CuInS2 in P3m1 by r2SCAN+rVV10 -> V/N 19.1 Å^3/atom [measured: CuInS2 (I-42d): volume 21.04 Å³/atom (diffraction)]